Calculated properties

With GW (G0W0 from r2SCAN), we obtain for HgVO3 [P21/c, monoclinic] a calculated bandgap energy of 3.31 eV.
With r2SCAN, we obtain for BaBr2O4 [C2/m, monoclinic] a calculated bandgap energy of 2.38 eV.
Calculations on KTi3NbO9 [Pmn21, orthorhombic] with HSE06 yield a calculated bandgap energy of 4.16 eV.
Calculations on TiNiSi [F-43m, cubic] with r2SCAN yield a calculated bandgap energy of 0.89 eV.
With r2SCAN, we obtain for K2Zn2AlAs3 [P3m1, trigonal] a calculated bandgap energy of 0.85 eV.
With HSE06, we obtain for Tl3(TeO3)F [R3m, rhombohedral] a calculated bandgap energy of 2.52 eV.
With GW (G0W0 from r2SCAN), we obtain for chalcopyrite cadmium silicon arsenide (start: r²SCAN) a calculated bandgap energy of 1.57 eV. Experimentally, it has a band gap of 1.55 eV (chalcopyrite).
Calculations on KNbMoO6 [P1, triclinic] with HSE06 yield a calculated bandgap energy of 3.37 eV.
Calculations on BiAl2Se4 [P4/nnc, tetragonal] with r2SCAN+rVV10 yield a calculated bandgap energy of 2.67 eV.
With r2SCAN, we obtain for HfBe2 [P63/mmc, hexagonal] a calculated bandgap energy of 0.00 eV.
Calculations on Tl2PoBr6 [Fm-3m, cubic] with HSE06 yield a calculated bandgap energy of 3.02 eV.
Calculations on cesium hexafluorohafnate [P-3m1, trigonal] with HSE06 yield a calculated bandgap energy of 9.58 eV.
With HSE06, we obtain for scandium oxyfluoride [Pmmn, orthorhombic] a calculated bandgap energy of 6.51 eV.
With HSE06, we obtain for Sr3Ag2O6 [Pmmm, orthorhombic] a calculated bandgap energy of 2.62 eV.
Calculations on lead hafnate [Pbam, orthorhombic] with r2SCAN yield a calculated bandgap energy of 3.24 eV. Experimentally, it has a band gap of 3.4 eV (perovskite, optical measurement).
With HSE06, we obtain for (HF)2(NF3) [Cm] a calculated bandgap energy of 9.23 eV.
With r2SCAN+rVV10, we obtain for PbSb2O4 [C2/m, monoclinic] a calculated bandgap energy of 2.67 eV.
With HSE06, we obtain for NaAlSiO4 [I-4, tetragonal] a calculated bandgap energy of 6.71 eV.
With HSE06, we obtain for KNaSbF7 [P3] a calculated bandgap energy of 5.39 eV.
With HSE06, we obtain for Sr2Ti3O8 [C2/m, monoclinic] a calculated bandgap energy of 4.49 eV.
With r2SCAN+rVV10, we obtain for NaCuZrTe3 [Cmcm] a calculated bandgap energy of 0.00 eV.
Calculations on Ba8Zr3O14 [P2/c, monoclinic] with HSE06 yield a calculated bandgap energy of 4.48 eV.
With HSE06, we obtain for CuGaCl4 [P-42c, tetragonal] a calculated bandgap energy of 3.81 eV.
Calculations on barium hexafluorohafnate [R-3, rhombohedral] with HSE06 yield a calculated bandgap energy of 9.74 eV.
With HSE06, we obtain for cesium dibromochloride [P4/mmm, tetragonal] a calculated bandgap energy of 2.95 eV.
Calculations on barium tungstate [I41/amd, tetragonal] with HSE06 yield a calculated bandgap energy of 6.09 eV.
With r2SCAN, we obtain for ZrNSe [P-3m1, trigonal] a calculated bandgap energy of 0.00 eV.
With HSE06, we obtain for molybdenum(VI) oxide [C2221, orthorhombic] a calculated bandgap energy of 1.61 eV. As measured, MoO3 (Pnma) has an optical gap of 3.05 eV (approximate).
Calculations on SrSn2F6 [Cmcm, orthorhombic] with r2SCAN+rVV10 yield a calculated bandgap energy of 3.10 eV.
Calculations on Sr2(CO3)F2 [Cm, monoclinic] with HSE06 yield a calculated bandgap energy of 6.26 eV.
Calculations on S3O8 [P1] with r2SCAN+rVV10 yield a calculated bandgap energy of 3.45 eV.
With r2SCAN, we obtain for K2AgPS4 [I-4, tetragonal] a calculated bandgap energy of 2.59 eV.